DFT results

Ca1 H6 Mg2 [P4/mmm, #123], biaxial ε∥ = +2.4%, (110) plane by DFT (LDA) → static permittivity 14.0
Ag1 Cu2 I4 [I-4, #82] by DFT-PBEsol → volume 30.6 Å³ per atom
InGa5As6 [P3m1] by DFT-r2SCAN → calculated band gap 0.47 eV
O3 Si1 Sn1 [R-3, #148], lattice fixed to that of ZnSiO3 by evGW0@r2SCAN (remark: doubtful: a control may not isolate what it is meant to, or may not be quite as described) → calculated smallest direct gap 1.852 eV
B2 Ba1 Co2 [I4/mmm, #139] by DFT-HSE06 → calculated band gap 0.00 eV
BaCaAuGa [R3m] by DFT-HSE06 → density of states within about 0.2 eV of the Fermi level 0.537 states/eV per atom
GaAlAsSb [P3m1], at 8 GPa by DFT-r2SCAN → mean lattice thermal conductivity at 300 K 28.41 W/(m K), lattice thermal conductivity across the c axis at 300 K 31.37 W/(m K), lattice thermal conductivity along the c axis at 300 K 22.47 W/(m K), mean lattice thermal conductivity at 300 K with a single isotope of each element 28.95 W/(m K)
wurtzite cadmium(II) telluride [P63mc, #186] by WC (remark: without LO-TO splitting) → top optical phonon 145 cm⁻¹ [experimental value: CdTe (F-43m): highest zone-centre phonon 141 cm⁻¹ (Raman scattering)]
Br3 F2 Nb1 Rb2 Se1 [Fmm2, #42] by DFT-PBEsol → calculated band gap 1.62 eV
La2 P1 Te1 [R-3m, #166] by DFT-PBEsol → resistivity times mean free path, ρλ (mean over directions) 22.55 10⁻¹⁶ Ω m², resistivity times mean free path, ρλ (in the basal plane) 19.05 10⁻¹⁶ Ω m², resistivity times mean free path, ρλ (along c) 35.65 10⁻¹⁶ Ω m², Poisson's ratio (Hill average) 0.270, longitudinal speed of sound in a polycrystal 4.413 km/s, transverse speed of sound in a polycrystal 2.477 km/s
Al1 Fe1 Ge1 [P4/nmm, #129], shear strain of +4.5% between the [110] and [001] directions by DFT-r2SCAN → lowest optical phonon at the zone centre (negative if imaginary) 154.2 cm⁻¹
Ca1 Li2 Na2 P2 [R-3m, #166] by SG4 (remark: doubtful) → hole mass (harmonic mean over directions) 0.381 m_e